Calculated properties

Cu6Si (space group R-3m) / r2SCAN meta-GGA / volume 11.6 Å³/atom
triclinic C10H10Br2N2 (space group P-1) / rVV10 / volume 11.6 Å³/atom
UCo2Ni2In (space group Imm2) / SevenNet-0 (machine-learned potential) / volume 14.1 Å³/atom
orthorhombic NbRuAl (space group Amm2) / DFT (PBEsol) / volume 15.3 Å³/atom
3C-AlN, external pressure of 3 GPa / LAK / volume 10.4 Å³/atom; vs experiment: AlN (P63mc) at ambient pressure: volume = 10.43 Å³/atom (diffraction)
orthorhombic Zr2NbMoS8 (space group Imm2) / rVV10 / volume 21.1 Å³/atom
hexagonal NaMg5 (space group P6/mmm) / r2SCAN meta-GGA / volume 26.9 Å³/atom
LTO La2CuO4 / DFT (PBEsol) / volume 13.3 Å³/atom; vs experiment: volume = 13.63 Å³/atom (diffraction)
W3TaSe8 (space group P-6m2) / GFN1-xTB (tight binding) / volume 18.7 Å³/atom
rhombohedral NaInO2 (space group R-3m), -2.4% strain applied along the [1-100] axis / SevenNet-l3i5 (machine-learned potential) / volume 12.8 Å³/atom
hexagonal W4Ni3 (space group P6/mmm) / r2SCAN meta-GGA / volume 13.4 Å³/atom
tetragonal Ag5Au2 (space group I4/mmm), +1% (100) biaxial strain / DFT (PBEsol) / volume 16.9 Å³/atom
monoclinic Cu2CdSiS2Te2 (space group C2) / SevenNet-0 (machine-learned potential) / volume 23.7 Å³/atom
Ni3Bi (space group I4/mmm) / r2SCAN meta-GGA / volume 13.5 Å³/atom
ReNiSn (space group P-43m), at 10 GPa / SevenNet-0 (machine-learned potential) / volume 16.2 Å³/atom
cubic Hf3N4, +1.2% strain applied along the [111] axis / DFT (PBEsol) / volume 10.6 Å³/atom; vs experiment: unstrained Hf3N4 (I-43d): volume = 10.75 Å³/atom (diffraction)
chalcopyrite-type CuPN2, +0.8% (100) biaxial strain / vdW-DF-cx / volume 9.8 Å³/atom
tetragonal Hg2BeTe3 (space group I4/mmm) / r2SCAN meta-GGA / volume 25.8 Å³/atom
tetragonal Rh2HgGa (space group P4_2/mmc) / SevenNet-0 (machine-learned potential) / volume 16.0 Å³/atom
tetragonal LaZnGa2Al4 (space group P4/mmm) / vdW-DF-C09 / volume 19.3 Å³/atom
orthorhombic CGe2Si5 (space group Pmm2) / PET-OMAD-S (machine-learned potential) / volume 17.7 Å³/atom
hexagonal LiZr3C2 (space group P6_3/mmc) / r2SCAN meta-GGA / volume 17.4 Å³/atom
rhombohedral In2Ga2AsSb3 (space group R-3m) / DFT (PBEsol) / volume 24.1 Å³/atom
Zn3Si2GeP6 (space group C2) / r2SCAN meta-GGA / volume 19.2 Å³/atom